SrAu2O4 (I41/a): calculated and measured properties

Volume: calculated: r2SCAN+D3(BJ) 13.85 Å³/atom; HISS+SOC 13.82 Å³/atom; revPBE 14.96 Å³/atom; PET-OMat-S (machine-learned potential) 14.58 Å³/atom; HSE06 14.03 Å³/atom; r2SCAN 14.04 Å³/atom; PBE+D3 14.5 Å³/atom; PBE 14.53 Å³/atom; r2SCAN+U 14.04 Å³/atom; r2SCAN0 13.78 Å³/atom; HSEsol 13.58 Å³/atom; LDA 13.39 Å³/atom; PW91 14.41 Å³/atom; PBEsol 13.83 Å³/atom | lab: 13.88 Å³/atom (diffraction)
Lattice constant c: calculated: PBE 10.27 Å; r2SCAN 10.21 Å; PBEsol 10.15 Å; LDA 10.1 Å | lab: 10.17 Å (diffraction)
Lattice constant a: calculated: LDA 6.093 Å; PBE 6.3 Å; PBEsol 6.177 Å; r2SCAN 6.219 Å | lab: 6.182 Å (diffraction); 6.183 Å (powder X-ray diffraction)